DFT results

According to r²SCANh, NaOsO3 (No. 62) has a m_spin(Os) of 1.19 μ_B. As measured, it has an ordered moment of 1 μB (perovskite, for Os).
According to RPBE, hexagonal Laves phase YOs2 has a m_spin(Os) of 0.00 μ_B.
At the r²SCAN0 level, β-pyrochlore RbOs2O6 shows a m_spin(Os) of 1.07 μ_B.
At the revPBE level, rutile OsO2 shows a m_spin(Os) of 0.00 μ_B.
At the r²SCANh level, MgZn2-type ScOs2 shows a m_spin(Os) of 0.23 μ_B.
At the BLYP level, CsOs2O6 (No. 227) shows a m_spin(Os) of 0.00 μ_B.